First-principles data

| Crystal | Space group | System | Theory | Result | experiment |
|---|---|---|---|---|---|
| PbPS3 | P21/c | - | PBE | mean atomic volume 24.6 Å3/atom | - |
| TiCoB | P-62m | compare: mixture | LDA | LDA-calculated energy gap 0.00 eV | - |
| NaGa2Bi2 | P63/mmc | - | r2SCAN | magnetization M 0.00 μB/atom | - |
| monoclinic Mn2RhO6 | C2/m | - | r2SCAN+U | maximum local magnetic moment 2.66 Bohr magnetons; saturation magnetic polarisation Js 0.64 T; unsigned degree of spin polarisation at EF 95 %; E(lowest non-FM order) − E(FM) 20 meV per magnetic atom | - |
| tetragonal RbKAg2Te2 | P4mm | - | HSEsol | calculated minimum direct energy gap 1.52 eV; mass density 5.35 g cm⁻³; E_hull (compound itself excluded from the hull) 28 meV per atom | - |
| orthorhombic VO (vanadium monoxide) | Pmmn | - | PBE | mass density 5.83 g cm⁻³; E_hull (compound itself excluded from the hull) 323 meV per atom; E_coh 5.92 eV per atom | VO (Fm-3m): cohesive energy = 1195 kJ/mol (heats of formation); VO (cubic, defect NaCl type, Fm-3m): density = 5.76 g/cm³ |
| orthorhombic K2CoO2 | P212121 | - | r2SCAN | mass density 3.14 g cm⁻³; E_coh 3.74 eV per atom | - |
| orthorhombic Mn2FeAuTe4 | P2221 | - | r2SCAN | mean atomic volume 30.0 Å3/atom | - |
| MnFeVO6 | P-421m | - | r2SCAN+U | magnetization M 0.00 μB/atom | - |
| gamma-sodium molybdate | - | - | HSE06 | calculated energy band gap 5.66 eV | Na2MoO4 (Fd-3m): optical gap = 4.57 eV (absorption edge from [F(R)hv]^2 plot, UV-Vis diffuse reflectance) |
| Ba2CuAlS4 | Fddd | - | HSE06 | calculated minimum direct energy gap 2.78 eV; E_hull (compound itself excluded from the hull) 88 meV per atom | - |
| tetragonal CuO (copper(II) oxide) | P42/m | - | r2SCAN+rVV10 | mean atomic volume 9.9 Å3/atom | CuO (C2/c): volume = 10.11 Å³/atom (diffraction) |
| alpha-Fe2O3 | R-3c | - | PBE | magnetization M 0.00 μB/atom | saturation moment per atom = 0.002 μB (α (hematite), in a saturating field, along perpendicular to [111], weak ferromagnetic moment of canted antiferromagnet) |
| rhombohedral LiGeI3 | R3m | - | r2SCAN+D4 | enthalpy of formation -0.69 eV per atom | - |
| spinel CaMn2O4 | I41/amd | - | a study of an altermagnet's splitting in HSE06 (with r2SCAN+U's k-mesh correction) | HSE06 mean altermagnetic band splitting 0.134 eV | - |
| tetragonal VGa | P4/mmm | no spin | r2SCAN | mass density 7.30 g cm⁻³; E_coh 4.01 eV per atom; DOS(EF) 0.69 per eV per atom | - |